Computed values

Crystal; Space group; System; observed; Functional; Remark; V/N [A^3/atom]
Ti2CrIr2NiAl2; P-4m2, No. 115; -; -; DFT (PBEsol); -; 13.4
Ba2Ca2SbBiS; I4mm, No. 107; -; -; MACE-MPA-0+D3(BJ) (machine-learned potential); -; 34.9
Ni3AgSb2Bi; Cm, No. 8; -0.75% uniaxial strain along [001]; -; r2SCAN meta-GGA; -; 18.2
Cd2AlBiO6; R3; -; -; HSE06 hybrid DFT; -; 11.7
Ga7As4Sb3; R3, No. 146; -; -; SevenNet-l3i5 (machine-learned potential); -; 26.1
SnSb4Se7; P-3m1, No. 164; -; -; rev-vdW-DF2; -; 27.1
C10H7Cl2NO3S; P-1; -; -; rVV10; -; 11.9
LaCdPS; R-3m, No. 166; -; -; BEEF-vdW; -; 25.6
Ba2Sc2O5; P21/c; -; -; SevenNet-l3i5 (machine-learned potential); -; 22.5
Nb6Cr5Ni; Immm, No. 71; -2.4% uniaxial strain along [001]; -; MACE-MPA-0 (machine-learned potential); -; 14.9
Sr6Pt2Au; P-31m; +1.2% biaxial strain in the (0001) plane; -; MS-PBEl; -; 40.7
CoNi7; P-6m2, No. 187; -; -; DFT (PBEsol); -; 10.4
Co3Ag2Cu2; C2/m; -; -; MACE-MPA-0 (machine-learned potential); -; 13.5
Cs3NbO4; I-42m, No. 121; -; -; DFT (PBEsol); -; 26.8
Ga3AlPBi3; Pmm2; -; -; vdW-DF3-opt1; -; 28.7
CdSc2CSn; P4/mmm, No. 123; -; -; DFT (PBEsol); -; 18.2
FeRh4AuGa2; P4/mmm, No. 123; -1.5% biaxial strain in the (001) plane; -; DFT (PBEsol); -; 13.7
PdNO2F6; Cmmm, No. 65; -; -; r²SCAN+D3(BJ); -; 12.1
Zr2CoNiPb2; P-4m2, No. 115; -; -; r2SCAN meta-GGA; -; 20.0
La2O2Te; I4/mmm; -; volume = 22.13 Å³/atom (diffraction); r2SCAN meta-GGA; -; 22.4
α-MoB2; P6/mmm, No. 191; -3% biaxial strain in the (11-20) plane; unstrained MoB2 (P6/mmm): volume = 8.36 Å³/atom (diffraction); r²SCAN+D3(BJ); -; 8.3
Ti2HfVN4; R3m; -; -; DFT (PBEsol); -; 9.6
W3AlN4; Fmm2, No. 42; -; -; SevenNet-l3i5 (machine-learned potential); -; 10.1
orthorhombic antiperovskite Ca3SiO; Pnma, No. 62; -0.5% biaxial strain in the (010) plane; unstrained Ca3SiO (Pnma): volume = 20.98 Å³/atom (diffraction); N12; doubtful; 19.5
ZrSe5; Cmcm; -; -; r²SCAN+D3(BJ); -; 26.2
VNi4Si5; P3m1, No. 156; -; -; r2SCAN meta-GGA; -; 13.0
Ba6SnSiO2; P4/mmm, No. 123; -; -; SG4; -; 30.4
BaGa6; Cmcm, No. 63; -; -; DFT (PBEsol); -; 21.4
WTi3O8; Immm, No. 71; -2.4% biaxial strain in the (001) plane; -; DFT (PBEsol); doubtful; 10.2
BaZnSb2; P4/nmm; +1.6% biaxial strain in the (001) plane; -; PET-OMAD-S (machine-learned potential); -; 29.4
In2Sb2Se3Te3; Imm2, No. 44; -; -; r2SCAN meta-GGA; -; 28.7
NbNi3; Pmmn, No. 59; -; volume = 12.44 Å³/atom (diffraction); AM05; -; 11.9